First-principles data

DSH predicts that Ga substituting for Al in Al2MgSe4 in P-42m, tetragonal (1 in every 8 substituted) has a calculated widest DOS gap near the Fermi level E_F of 3.564 eV and a calculated ε(lowest unoccupied) − ε(highest occupied) of 3.564 eV.
HSE06 hybrid DFT gives a neutral Si-on-Ti antisite (site 1 of 2) in HfTi2SiO8 in Imm2 (48-atom cell) a calculated widest DOS gap near the Fermi level E_F of 3.306 eV and a calculated ε(lowest unoccupied) − ε(highest occupied) of 3.306 eV.
r2SCAN meta-GGA predicts that a neutral Cs interstitial in HgLiCsSe2 in C2/m, monoclinic (30 atoms/cell) has a calculated widest DOS gap near the Fermi level E_F of 2.242 eV and a calculated ε(lowest unoccupied) − ε(highest occupied) of 0.000 eV.
HSE06 hybrid DFT gives a neutral Ga vacancy (site 1 of 2) in In3GaP4 in R3m (48-atom cell) a calculated widest DOS gap near the Fermi level E_F of 0.720 eV and a calculated ε(lowest unoccupied) − ε(highest occupied) of 0.000 eV. Measurements on In0.75Ga0.25P (P63mc) find a band gap of 1.6 eV (nanostructure, 10 K, photoluminescence assigned to band-to-band emission).